{"compound": "MnCr2Se4", "space_group": "P-1", "method": "PBEsol", "largest on-site spin moment [μ_B]": 3.874}
{"compound": "orthorhombic Na₂AgF₃", "space_group": "Immm", "method": "RPA@r2SCAN", "formation energy [eV/atom]": -2.29}
{"compound": "alpha-CdP₂", "system": "-1% uniaxial deformation along [010]", "method": "PBEsol", "strain-induced change in total energy [meV per atom]": 0.427, "uniaxial stress σ (positive in tension) [GPa]": -0.595}
{"compound": "Mg2Cd3Se3Te2", "space_group": "R3m", "system": "-3.6% uniaxial strain along [0001]", "method": "PBEsol", "strain-induced change in total energy [meV per atom]": 6.233, "uniaxial stress σ (positive in tension) [GPa]": -1.798}
{"compound": "tetragonal Zr₂CuHg", "space_group": "P4/mmm", "method": "r2SCAN", "volume per atom [A^3/atom]": 19.2}
{"compound": "monoclinic RbTlPdF₃Br", "space_group": "Pm", "system": "under biaxial strain of -1% in the (001) plane", "method": "PBEsol", "volume per atom [A^3/atom]": 21.9}
{"compound": "orthorhombic ZrV₂O₄", "space_group": "Imma", "system": "in the TiV₂O₄ lattice", "method": "HSE06", "remark": "without LO-TO splitting", "ω_max(Γ) [cm^-1]": 806}
{"compound": "monoclinic CuAlSe₂", "space_group": "Pm", "system": "at a pressure of 0.5 GPa", "method": "DD-r2SCANH", "calculated direct band gap [eV]": 2.307, "experiment": "CuAlSe2 (I-42d) at ambient pressure: band gap 2.67 eV (295 K)"}
{"compound": "tetragonal Ti₈FeRuPd₂", "space_group": "I4/mmm", "method": "MACE-MPA-0 (machine-learned potential)", "polycrystalline transverse sound velocity [km/s]": 3.025, "Debye characteristic temperature from elastic data [K]": 405.2}
{"compound": "monoclinic ordered In₀.₂₅Ga₀.₂₅Al₀.₅P₀.₅Sb₀.₅", "space_group": "P2", "method": "SCAN+rVV10", "formation energy [eV/atom]": -0.28}
{"compound": "cubic Cs₂LiMoF₆", "space_group": "Fm3̄m", "method": "LDA", "volume per atom [A^3/atom]": 14.8}
{"compound": "trigonal CsInW₂O₈", "space_group": "P3̄m1", "method": "PBEsol", "volume per atom [A^3/atom]": 20.3}
{"compound": "rhombohedral Nb₂W₂O₁₁", "space_group": "R3̄m", "method": "PBEsol", "m_e* [m_0]": 0.64}
{"compound": "Cd2Hg3SSeTe3", "space_group": "Cm", "method": "SevenNet-0 (machine-learned potential)", "volume per atom [A^3/atom]": 33.3}
{"compound": "trigonal Au₂AgSn₂", "space_group": "P3̄m1", "method": "PBEsol", "B_0 [GPa]": 84}
{"compound": "orthorhombic BaNi₂P₄", "method": "HSE06", "volume per atom [A^3/atom]": 17.4}
{"compound": "monoclinic ordered Ca₂AuAs₀.₅P₀.₅", "space_group": "P2/m", "method": "PBEsol", "lowest zone-center optical phonon frequency (negative if imaginary) [cm^-1]": -48.03}
{"compound": "monoclinic ordered Mg₀.₂Zn₀.₈Se₀.₆Te₀.₄", "space_group": "Cm", "system": "under biaxial strain of -1% in the (001) plane", "method": "PBEsol", "lowest zone-center optical phonon frequency (negative if imaginary) [cm^-1]": 45.14}
{"compound": "monoclinic Hf₂N₂AtBr", "space_group": "C2/c", "method": "rVV10", "formation energy [eV/atom]": -1.62}
{"compound": "cubic ordered Na₀.₂₅Li₀.₇₅Br", "space_group": "Pm3̄m", "method": "PBEsol", "volume per atom [A^3/atom]": 21.6}
{"compound": "cubic K₂YO₆I", "space_group": "Fm3̄m", "method": "MACE-MPA-0 (machine-learned potential)", "polycrystalline longitudinal sound velocity [km/s]": 6.710, "polycrystalline transverse sound velocity [km/s]": 3.892, "Debye characteristic temperature from elastic data [K]": 526.1}
{"compound": "orthorhombic CaAlSi", "space_group": "Imma", "method": "r2SCAN", "density of states within about 0.2 eV of the Fermi energy [states/eV per atom]": 0.345, "directionally averaged bare plasma frequency [eV]": 5.020, "⟨ρλ⟩ (orientational average) [10⁻¹⁶ Ω m²]": 15.34}
{"compound": "HfZrZnAg", "space_group": "P4mm", "system": "on the lattice of HfZrAuAg", "method": "r2SCAN+SOC", "density of states within about 0.2 eV of the Fermi energy [states/eV per atom]": 0.339, "mean Fermi speed [10⁵ m/s]": 5.284}
{"compound": "rhombohedral Ta₂Ni₃Ir", "space_group": "R3̄m", "system": "in the Ta₂CoNi₃ lattice", "method": "r2SCAN", "remark": "without LO-TO splitting", "ω_max(Γ) [cm^-1]": 437}